Computed values

| Formula | Space group | Case | Theory | Remark | Result | expt. |
|---|---|---|---|---|---|---|
| θ-Al2O3 | - | +1.6% uniaxial strain along [010] | PET-OMat-S (machine-learned potential) | - | energy relative to the unstrained cell 2.549 meV/atom; uniaxial stress, positive in tension 5.222 GPa | - |
| MnP-type FeP | Pnma | -1% biaxial strain in the (010) plane | DFT-PBE | - | net moment 0.00 μB/atom | - |
| hexagonal Pd8In3Bi | P-6m2 | on the lattice of Ni8In3Bi | DFT-PBEsol | - | density of states within about 0.4 eV of the Fermi level 0.359 states/eV per atom | - |
| monoclinic SiI3 | C2/m | - | rev-vdW-DF2 | - | volume 40.9 Å³/atom | SiI3 (R-3): volume 40.90 Å³/atom (173 K, diffraction) |
| orthorhombic VWO5 | Pmm2 | - | DFT-PBE | - | lattice constant a 3.842 Å; lattice constant b 12.29 Å; lattice constant c 3.831 Å; density 5.779 g/cm³; mean distance to the nearest neighbour 1.830 Å; shortest distance from V to its first shell of neighbours 1.635 Å | - |
| CdSc2Se4 | - | sheet | DFT-PBE | - | ionization energy 5.44 eV | - |
| trigonal GaAlN2 | P3m1 | -2.4% biaxial strain in the (0001) plane | DFT (LDA) | without LO-TO splitting | top optical phonon 745 cm-1 | - |
| monoclinic PtNi6 | C2/m | no spin | PW91 | doubtful | density of states within about 0.4 eV of the Fermi level 1.996 states/eV per atom | - |
| monoclinic Ta2NbVO10 | Pm | +2% uniaxial strain along [100] | DFT (r2SCAN) | - | longest distance from V to its first shell of neighbours 2.030 Å; mean transverse strain -0.346 % | - |
| Cd2BiCl | R-3m | - | PET-OMAD-S (machine-learned potential) | - | volume 26.9 Å³/atom | - |
| tetragonal Sr2RuZrO6 | I4/m | - | DFT-PBE | doubtful: it includes the strain energy of another functional's geometry | energy of formation -2.54 eV/atom | - |
| tetragonal SnSi2 | I-4m2 | +0.8% biaxial strain in the (110) plane | PET-MAD-S 1.6 (machine-learned potential) | - | lowest optical phonon at the zone centre (negative if imaginary) 71.98 cm⁻¹ | - |